Computed values

| compound | symmetry | case | method | formation energy from the elements [eV per atom] | observed |
|---|---|---|---|---|---|
| Ba3Ca2O5 | R-3m | - | r2SCAN | -2.85 | - |
| MnHfN | P21/m | - | r2SCAN | -1.22 | - |
| N5 Sc3 W1 | P-1 | - | r2SCAN | -1.59 | - |
| V3PdSb3 | P21/c | - | r2SCAN+rVV10 | -0.27 | - |
| Co2 O5 Te1 | C2/c | - | r2SCAN+rVV10 | -1.21 | - |
| Fe1 Hf1 Ni1 O5 | Pc | - | r2SCAN+U | -2.23 | - |
| Cu1 Pd1 | Cmcm | - | r2SCAN | -0.08 | Cu1 Pd1 (Pm-3m): formation enthalpy -25.3 kJ/mol, or -0.131 eV/atom |
| Ir2 Re1 Ru1 | P-6m2 | - | r2SCAN | -0.13 | - |
| As3 Ba3 Hg2 Mn3 | P4/nmm | - | r2SCAN | -0.83 | - |
| Cr2 Se5 W1 | C2/m | - | r2SCAN+rVV10 | -0.64 | - |
| Ni2Cr2Se5 | C2/m | - | r2SCAN+rVV10 | -0.62 | - |
| ZrRu2O7 | P21/c | - | r2SCAN+rVV10 | -1.85 | - |
| Al2 Fe1 Ge1 | P6_3/mmc | - | r2SCAN | -0.07 | - |
| Co4 Cr1 Si4 Ti3 | Pmc2_1 | - | r2SCAN | -0.66 | - |
| BaBe(BF4)F3 | P21 | - | r2SCAN | -3.60 | - |
| Cu2AuGe | P4/mmm | - | r2SCAN | 0.10 | - |
| Li1 Rb2 S6 Sc3 | P-3m1 | - | r2SCAN+rVV10 | -2.02 | - |
| CrTiF8 | P-1 | - | r2SCAN+U+rVV10 | -3.08 | - |
| Ba1 Ga2 Mo1 S6 | P2_1 | - | r2SCAN | -1.22 | - |
| Au1 Ba1 In1 O4 | C2/m | - | r2SCAN | -1.60 | - |
| C5A3 (Ca5Al6O14) | - | - | r2SCAN | -3.31 | - |
| Ge1 O3 Pd1 | R-3 | spin-paired calculation | r2SCAN | -1.19 | - |
| Ca2 Ga1 La1 S5 | P4/mmm | - | r2SCAN | -1.81 | - |
| H4 Nd1 Pd3 | P6_3/mmc | - | r2SCAN+rVV10 | -0.43 | - |
| Ir1 O7 Ru2 | Pnna | - | r2SCAN+rVV10 | -1.00 | - |
| Fe5 Ir7 | Cmmm | - | r2SCAN | -0.06 | - |
| GeSbSe | P-3m1 | - | r2SCAN+rVV10 | -0.10 | - |
| SrRuO(O2)2 | P4/mcc | - | r2SCAN+U | -1.43 | - |
| ordered P2SeS4 | I4_1/amd | - | r2SCAN | -0.18 | - |
| Hf1 In1 N3 Zn1 | Pm | - | r2SCAN | -0.75 | - |
| O6 Te1 Tl2 | P321 | - | r2SCAN+rVV10 | -1.02 | - |
| Be1 Ga2 Te2 | P-4m2 | - | r2SCAN+rVV10 | -0.24 | - |